{"formula": "MnTiF6", "sg": "P-1, #2", "xc": "GGA-PBEsol", "highest zone-centre vibration of the computed cell [cm⁻¹]": 596.3, "largest spin moment on one atom [μB]": 4.285}
{"formula": "TaNbO2Br4I2", "sg": "Cm", "case": "+1.6% uniaxial strain along [001]", "xc": "r²SCAN+D3(BJ)", "lowest optical phonon at the zone centre (negative if imaginary) [cm⁻¹]": -121.4}
{"formula": "Ge5SSe3Te", "sg": "R3m, #160", "xc": "PET-OMAD-S (machine-learned potential)", "shear modulus (Hill average) [GPa]": 25.36, "Young's modulus (Hill average) [GPa]": 63.69, "elastic constant C11 [GPa]": 98.65, "elastic constant C12 [GPa]": 28.47, "elastic constant C13 [GPa]": 31.69, "elastic constant C33 [GPa]": 42.65}
{"formula": "Cd3Mg2SSe4", "sg": "R3m, #160", "xc": "r²SCAN+rVV10+SOC", "volume [Å³/atom]": 26.7}
{"formula": "K2LiNbO4", "sg": "I-4, #82", "xc": "MACE-MPA-0 (machine-learned potential)", "remark": "doubtful: it relaxed to a cell whose proportions differ from the given one's by over 8%", "bulk modulus [GPa]": 40}
{"formula": "AuCuGa2O4", "sg": "P-6m2, #187", "case": "at 4 GPa", "xc": "HSE", "calculated smallest direct gap [eV]": 2.784}
{"formula": "Ti2HfNbC4", "sg": "P4mm, #99", "case": "on the lattice of Ti2TaNbC4", "xc": "OFR2", "density of states within about 0.2 eV of the Fermi level [states/eV per atom]": 0.238}
{"formula": "B2 IrAl", "sg": "Pm-3m", "case": "+1.5% biaxial strain in the (110) plane", "xc": "HSE", "calculated band gap [eV]": 0.00}
{"formula": "CaSeS", "sg": "Cmcm, #63", "xc": "r²SCAN+D3(BJ)", "volume [Å³/atom]": 24.5}
{"formula": "Fe2Al3", "sg": "P-3m1", "xc": "MS-PBEl", "remark": "not the ground state; doubtful: it includes the strain energy of another functional's geometry", "formation energy [eV/atom]": -0.21}
{"formula": "Ga2Al5P7", "sg": "Imm2", "xc": "r²SCAN", "formation energy [eV/atom]": -0.68}
{"formula": "Rh3Zn2Sb", "sg": "P-3m1, #164", "case": "+2% uniaxial strain along [11-20]", "xc": "PET-OMat-S (machine-learned potential)", "remark": "without LO-TO splitting", "highest zone-center phonon frequency [cm-1]": 195}
{"formula": "LiGaTe2", "sg": "I4/mcm, #140", "xc": "r²SCAN", "volume [Å³/atom]": 27.3}
{"formula": "RbMoSeO6", "sg": "P312", "case": "+1% uniaxial strain along [11-20]", "xc": "r²SCAN", "density of states within about 0.2 eV of the Fermi level [states/eV per atom]": 0.189, "energy relative to the unstrained cell [meV/atom]": -0.009, "uniaxial stress, positive in tension [GPa]": 1.012}
{"formula": "Cs2KYNb2O8", "sg": "P3m1", "xc": "r²SCAN+D3(BJ)", "mean electron effective mass [m_e]": 0.96}
{"formula": "HfPtGa", "sg": "P-6m2, #187", "xc": "r²SCAN+SOC", "formation energy [eV/atom]": -0.91}
{"formula": "Pb2Sn3HgSe6", "sg": "Cm, #8", "xc": "SevenNet-l3i5 (machine-learned potential)", "remark": "without LO-TO splitting", "highest zone-center phonon frequency [cm-1]": 150}
{"formula": "MoPt4", "sg": "I4/m, #87", "case": "-0.5% biaxial strain in the (001) plane", "xc": "MEAM (force field)", "remark": "without LO-TO splitting", "highest zone-center phonon frequency [cm-1]": 193}
{"formula": "SrTiF5", "sg": "C2/c", "case": "at 1.5 GPa", "xc": "r²SCAN+D3(BJ)", "net magnetic moment [μB/atom]": 0.14}
{"formula": "SnGeSi4", "sg": "P3m1", "case": "+1.6% uniaxial strain along [0001], other dimensions held", "xc": "GGA-PBEsol", "remark": "without LO-TO splitting", "highest zone-center phonon frequency [cm-1]": 467}
{"formula": "Ba2ZnAs2", "sg": "Ibam", "xc": "HSE", "volume [Å³/atom]": 30.8, "experiment": "volume = 30.14 Å³/atom (200 K, diffraction)"}
{"formula": "Ti2CuSn", "sg": "P4/mmm", "xc": "r²SCAN", "remark": "without LO-TO splitting", "highest zone-center phonon frequency [cm-1]": 304}
{"formula": "NaInSeTe", "sg": "I212121", "xc": "r²SCAN", "remark": "without LO-TO splitting", "highest zone-center phonon frequency [cm-1]": 205}
{"formula": "In6N2P3As", "sg": "P3m1, #156", "xc": "HSE03", "calculated band gap [eV]": 0.00}